DFT results

When C13H14ClN (#4) is calculated with hybrid DFT (HSE06), the calculated least direct gap is 3.59 eV and the calculated band gap with spin-orbit coupling is 3.59 eV.
We ran r2SCAN+rVV10 on Mg7InBi6 (R3) and found that its states at Fermi level with spin-orbit coupling is 0.19 per eV per atom.
We ran r2SCAN+U on InTiF5 (#71) and found that its nearest neighbours (Ti–F) is 1.84 Å and its nearest neighbours (In–F) is 2.64 Å.
We ran DFT (r2SCAN) on In3Sn (#12) and found that its states at the Fermi level per eV per atom of its element (In 5s) is 0.13, its states at the Fermi level per eV per atom of its element (In 5p) is 0.27, its states at the Fermi level per eV per atom of its element (Sn 5s) is 0.091 and its states at the Fermi level per eV per atom of its element (Sn 5p) is 0.45.
We ran DFT (r2SCAN) on CuVS2 (#160) and found that its mean Bader charge (Cu) is 0.55 e, its mean Bader charge (V) is 1.41 e and its mean Bader charge (S) is -0.98 e.
We ran r2SCAN+U on CaBi2MnO6 (#146) and found that its mean spins with what they induce (Mn) is 3 μB.
When BaCuZnGa (#160) is calculated with DFT (r2SCAN), the mean Bader basin volume (Ba) is 31.5 Å³, the mean Bader basin volume (Cu) is 19.2 Å³, the mean Bader basin volume (Zn) is 19.9 Å³ and the mean Bader basin volume (Ga) is 23.8 Å³.
Experimentally, Er2S3 (monoclinic, P21/m) has a density of 6.07 g/cm³ (298 K). We ran DFT (r2SCAN) on Er2S3 (#62) (remark: 4f levels left out) and found that its energy above hull is 21 meV/atom and its density is 6.85 g/cm³.
When Tl2UOs3O12 (R-3m) is calculated with hybrid DFT (HSE06), the sizes of the largest moments within atomic spheres (Os) is 1.08 μB.
We ran DFT (r2SCAN) on ZrAu4In (#65) and found that its interband ε2 (0.5 eV) is 18, its interband ε2 (0.75 eV) is 22, its interband ε2 (1 eV) is 33, its interband ε2 (1.25 eV) is 33, its interband ε2 (1.5 eV) is 27 and its interband ε2 (2 eV) is 25.
We ran DFT (r2SCAN) on YRhZnSi2 (#119) and found that its plasma frequency is 4.25 eV, its rms Fermi velocity is 5.63 ×10⁵ m/s, its resistivity times mean free path is 16.2 ×10⁻¹⁶ Ω m², its lowest plasma frequency is 3.98 eV, its highest plasma frequency is 4.76 eV and its resistivity times mean free path along best axis is 12.2 ×10⁻¹⁶ Ω m².
When Ca2ScMoO6 (#12) is calculated with r2SCAN+U, the shear modulus is 81.6 GPa, the Young's modulus is 210 GPa, the Poisson ratio is 0.29, the density is 4.33 g/cm³, the hydrostatic bulk modulus is 164 GPa and the universal anisotropy index is 0.25.
When TlEuS2 (#166) is calculated with r2SCAN+rVV10, the log moment slope with log volume is 0.10 and the hydrostatic bulk modulus is 44.5 GPa.
When NbO2F (alloy, Pm-3m) is measured, the band gap is 3.1 eV (diffuse reflectance). We ran DFT (r2SCAN) on NbO2F (#74) and found that its calculated least direct gap is 2.54 eV.
We ran r2SCAN+rVV10 on In2Te3 (#164) and found that its unscreened plasma energy of free electrons is 2.74 eV, its least unscreened plasma energy over polarisations is 2.54 eV, its lowest plasmon is 14.68 eV, its sunlight absorbed by an opaque piece is 62 %, its daylight through a 10 nm film is 28 % and its width of hyperbolic range is 0.00 eV.
We ran r2SCAN+rVV10 shifted to the HSE06 gap on Tl3YNp2Te6 (#12) and found that its calculated onset above band gap is 1.05 eV, its onset of direct absorption at 10 per μm is 2.13 eV and its efficiency of an ideal solar cell 0.5 μm thick by direct absorption is 8.7 %.
We ran DFT (r2SCAN) on Nb4C3S (P63/mmc) and found that its width of hyperbolic range is 0.00 eV and its mean interband ε2 from 800 to 2500 nm is 41.
When Ca3Ni2Zn7 (#166) is calculated with DFT (r2SCAN), the nearest neighbours (Ni–Zn) is 2.44 Å, the nearest neighbours (Zn–Zn) is 2.65 Å, the nearest neighbours (Ca–Ni) is 3.11 Å and the nearest neighbours (Ca–Zn) is 3.16 Å.
When Er2Os3Ga10 (#127) is calculated with DFT (r2SCAN), the wavelength (dip in reflectance) is 660 nm and the reflectance (dip in reflectance) is 45 %.
When Pu(HF2)F2 (Cmcm) is calculated with r2SCAN shifted to the HSE06 gap, the refractive index at long wavelengths is 1.51, the electronic permittivity is 2.28, the refractive index at 589 nm is 1.52, the birefringence at long wavelengths is 0.014, the birefringence at 589 nm is 0.013 and the Abbe number is 66.
We ran DFT (r2SCAN) on La2ScPd4Si3 (#115) and found that its absorption of a small sphere in water (400 to 700 nm) is 20 μm²/μm³ and its absorption of a small sphere in water (700 to 1350 nm) is 7.9 μm²/μm³.
We ran r2SCAN+U shifted to the HSE06 gap on Ni2Mn3Sb(PO4)6 (#1) and found that its calculated onset above band gap is 0.20 eV, its onset of direct absorption at 10 per μm is 3.23 eV, its direct absorption at 589 nm is 0.00 per μm and its efficiency of an ideal solar cell 0.5 μm thick by direct absorption is 6.0 %.
When Ca2Pt2In3Ga (Cm) is calculated with DFT (r2SCAN), the bulk modulus is 75 GPa.
When LiRhO2 (Fd-3m) is calculated with DFT (r2SCAN), the electrons per atom (filled shells, Rh 4d) is 7.4, the band centre from the valence band top (filled shells, Rh 4d) is -2.39 eV, the electrons per atom (filled shells, O 2p) is 5.0 and the band centre from the valence band top (filled shells, O 2p) is -4.54 eV.